DFT-HSE06 gives monoclinic ordered In₀.₁₂₅Al₀.₈₇₅N (Cm) a theoretical electronic band gap E_g with SOC included of 4.52 eV.
r2SCAN's bands with HSE06's correction to the gap (with spin-orbit coupling) predicts that rhombohedral Be1 S4 Zn3 (R3m) (temperature: 600, carriers: electrons, doping: 19) has a theoretical electronic band gap E_g with SOC included of 3.86 eV.
r2SCAN's bands with HSE06's correction to the gap (with spin-orbit coupling) predicts that tetragonal ordered In₀.₅Al₀.₅Sb (P-4m2) (temperature: 600, carriers: electrons, doping: 19) has a theoretical electronic band gap E_g with SOC included of 1.05 eV.
PBE0 predicts that Ba8In8O19 (Cm) has a theoretical electronic band gap E_g with SOC included of 3.23 eV, a D_calc of 6.37 g/cm^3 and a decomposition energy ΔE_d (compound minus competing phases) of 16 meV/atom.
r2SCAN's bands with HSE06's correction to the gap (with spin-orbit coupling) gives orthorhombic Cd1 Cu2 Se2 Si1 Te2 (Fmm2) (temperature: 600, carriers: electrons, doping: 19) a theoretical electronic band gap E_g with SOC included of 1.08 eV.
r2SCAN's bands with HSE06's correction to the gap (with spin-orbit coupling) predicts that tetragonal Ag2 Ge1 Mg1 Te4 (I-4) (temperature: 900, carriers: electrons, doping: 19) has a theoretical electronic band gap E_g with SOC included of 0.92 eV.
r2SCANh predicts that triclinic Ba4 O26 Ti11 (P1) has a theoretical electronic band gap E_g with SOC included of 3.94 eV, a D_calc of 4.67 g/cm^3 and a decomposition energy ΔE_d (compound minus competing phases) of 23 meV/atom.
r2SCAN's bands with HSE06's correction to the gap (with spin-orbit coupling) gives hexagonal C3 Ir1 N3 Sr3 (P6₃/m) (temperature: 600, carriers: holes, doping: 19) a theoretical electronic band gap E_g with SOC included of 1.58 eV.
r2SCAN's bands with HSE06's correction to the gap (with spin-orbit coupling) predicts that rhombohedral Lu₆UO₁₂ (temperature: 900, carriers: electrons, doping: 19) has a theoretical electronic band gap E_g with SOC included of 3.42 eV.
DFT-HSE06 gives cubic ordered ZnTe₀.₁₂₅Se₀.₈₇₅ (F-43m) a theoretical electronic band gap E_g with SOC included of 1.87 eV, a D_calc of 5.23 g/cm^3 and a decomposition energy ΔE_d (compound minus competing phases) of 13 meV/atom.
DFT-r2SCAN predicts that orthorhombic Cd2 In1 Li1 Se4 (Pmn2₁) (temperature: 300, carriers: holes, doping: 19) has a theoretical electronic band gap E_g with SOC included of 1.58 eV.
DFT-HSE06 predicts that orthorhombic ordered Sn₀.₈₇₅Ge₀.₁₂₅O₂ (Immm) has a theoretical electronic band gap E_g with SOC included of 2.84 eV.
DFT-HSE06 gives Ti9SnO20 (C2/m) a theoretical electronic band gap E_g with SOC included of 3.51 eV, a D_calc of 4.58 g/cm^3 and a decomposition energy ΔE_d (compound minus competing phases) of 38 meV/atom.
r2SCAN's bands with HSE06's correction to the gap (with spin-orbit coupling) predicts that ZrTe2O8 (C2/c) (temperature: 300, carriers: electrons, doping: 19) has a theoretical electronic band gap E_g with SOC included of 3.06 eV.
r2SCAN's bands with HSE06's correction to the gap (with spin-orbit coupling) gives orthorhombic Cu2 Ge1 S2 Te2 Zn1 (Pmn2₁) (temperature: 600, carriers: electrons, doping: 19) a theoretical electronic band gap E_g with SOC included of 1.38 eV.
DFT-HSE06 predicts that tetragonal ordered CdTe₀.₈₇₅S₀.₁₂₅ (P-42m) has a theoretical electronic band gap E_g with SOC included of 1.23 eV.
r2SCAN's bands with HSE06's correction to the gap (with spin-orbit coupling) gives monoclinic ordered BeGeAs₀.₅P₁.₅ (C2) (temperature: 300, carriers: holes, doping: 19) a theoretical electronic band gap E_g with SOC included of 1.42 eV.
r2SCAN's bands with HSE06's correction to the gap (with spin-orbit coupling) predicts that orthorhombic Na2 O7 Te1 U1 (Ama2) (temperature: 900, carriers: electrons, doping: 19) has a theoretical electronic band gap E_g with SOC included of 3.66 eV.
r2SCAN's bands with HSE06's correction to the gap (with spin-orbit coupling) predicts that chalcopyrite copper aluminum diselenide (temperature: 600, carriers: holes, doping: 19) has a theoretical electronic band gap E_g with SOC included of 2.26 eV. Experimentally, CuAlSe2 (I-42d) has a band gap of 2.67 eV (295 K).
r2SCAN's bands with HSE06's correction to the gap (with spin-orbit coupling) predicts that orthorhombic Mg4 N4 Ti1 (Cmcm) (temperature: 900, carriers: holes, doping: 19) has a theoretical electronic band gap E_g with SOC included of 3.11 eV.
DFT-HSE06 predicts that ScGa7N8 (Cm) has a theoretical electronic band gap E_g with SOC included of 3.38 eV.
r2SCAN's bands with HSE06's correction to the gap (with spin-orbit coupling) gives HgBeTe2 (I-42d) (temperature: 900, carriers: electrons, doping: 19) a theoretical electronic band gap E_g with SOC included of 1.56 eV.
r2SCAN's bands with HSE06's correction to the gap (with spin-orbit coupling) gives rhombohedral As2 Se1 Te2 (R-3m) (temperature: 900, carriers: electrons, doping: 19) a theoretical electronic band gap E_g with SOC included of 0.65 eV. Measurements on As2 Se1 Te2 (amorphous) find an optical gap of 0.83 eV (298 K, photon energy where absorption coefficient is about 8 cm-1, optical transmission).
r2SCAN's bands with HSE06's correction to the gap (with spin-orbit coupling) gives CaCd2O3 (Immm) (temperature: 900, carriers: holes, doping: 19) a theoretical electronic band gap E_g with SOC included of 2.10 eV.